{"compound": "GaIn3AsP3", "space_group": "Pmm2", "method": "PBEsol", "calculated min. direct gap [eV]": 0.377}
{"compound": "half-Heusler BiNiY", "system": "-3% (001) biaxial strain", "method": "HSE06", "calculated min. direct gap [eV]": 1.534}
{"compound": "C", "space_group": "Fd-3m", "method": "B3LYP", "calculated min. direct gap [eV]": 7.583, "expt.": "smallest direct gap = 7.0 eV (diamond, approximate, optical spectrum threshold)"}
{"compound": "AlGa6N7", "space_group": "C2/m", "method": "HSE06@PBE", "calculated min. direct gap [eV]": 2.068}
{"compound": "Cs4Au6S5", "space_group": "P31m", "system": "-1% uniaxial strain along [11-20]", "method": "HSE06@PBE", "calculated min. direct gap [eV]": 3.156}
{"compound": "ZnO (zinc(II) oxide)", "space_group": "F-43m", "method": "GW (G0W0@PBE)", "calculated min. direct gap [eV]": 1.582, "expt.": "band gap = 3.27 eV (zinc blende)"}
{"compound": "InSbS3", "system": "atomically thin sheet, keeping the BiSbS3 lattice", "method": "PBE", "calculated min. direct gap [eV]": 1.787}
{"compound": "CdCaF4", "space_group": "R-3m", "system": "+2.25% biaxial strain in (10-10), no Poisson relaxation", "method": "PBE", "calculated min. direct gap [eV]": 4.373}
{"compound": "ordered CdSe0.5Te0.5", "space_group": "Cm", "method": "PBE0@PBE", "calculated min. direct gap [eV]": 1.918}
{"compound": "LaLuO3 (lanthanum lutetium oxide)", "space_group": "C2/m", "method": "PBE", "calculated min. direct gap [eV]": 3.885, "expt.": "LaLuO3 (Pnma): optical gap = 5.6 eV (at an unstated temperature, on a single crystal)"}
{"compound": "Cd2HgF6", "space_group": "Immm", "system": "+2% biaxial strain in the (100) plane", "method": "HSE06@PBE", "calculated min. direct gap [eV]": 3.971}
{"compound": "HgAlGaS4", "space_group": "P2", "method": "PBE", "calculated min. direct gap [eV]": 2.020}
{"compound": "t-tellurium", "system": "+3.6% uniaxial deformation along [0001], cell otherwise fixed", "method": "revPBE", "remark": "doubtful: the gap is so narrow that the bands may be crossed or inverted", "calculated min. direct gap [eV]": 0.057, "expt.": "unstrained Te (hexagonal, P3121): band gap = 0.32 eV (electrical conductivity)"}
{"compound": "Y2NF2Br", "space_group": "P-6m2", "method": "HSE06@PBE", "calculated min. direct gap [eV]": 4.092}
{"compound": "β-Ge3N4", "space_group": "P63/m", "system": "+0.5% biaxial strain in the (0001) plane", "method": "HSE06@PBE", "calculated min. direct gap [eV]": 3.018}
{"compound": "Al2GaScO6", "space_group": "R3", "system": "+0.5% [0001] uniaxial strain", "method": "PBEsol", "calculated min. direct gap [eV]": 4.642}
{"compound": "BC2N", "space_group": "Pmm2", "system": "-1.5% (100) biaxial strain", "method": "TASK", "calculated min. direct gap [eV]": 2.314}
{"compound": "Cs5RbBr6", "space_group": "P-3m1", "method": "HSE06@PBE", "calculated min. direct gap [eV]": 5.531}
{"compound": "Bi3SbTe6", "space_group": "R3m", "system": "-1.6% (0001) biaxial strain", "method": "r2SCAN+D4", "calculated min. direct gap [eV]": 0.450}
{"compound": "lithium niobite (LiNbO2)", "method": "GW (G0W0@PBE)", "calculated min. direct gap [eV]": 2.380}
{"compound": "Ca2BiCl", "space_group": "P3m1", "method": "GLLB-SC", "calculated min. direct gap [eV]": 2.414}
{"compound": "Au2Cs2Br5Cl", "space_group": "Fmm2", "method": "HSE06@PBE", "calculated min. direct gap [eV]": 1.334}
{"compound": "ordered In0.5Sc0.5N", "space_group": "R3m", "method": "HSE06", "calculated min. direct gap [eV]": 2.291}
{"compound": "Ge2SiN4", "space_group": "Cc", "system": "+2.4% biaxial strain in the (001) plane, other dimensions held", "method": "PBEsol", "calculated min. direct gap [eV]": 2.107}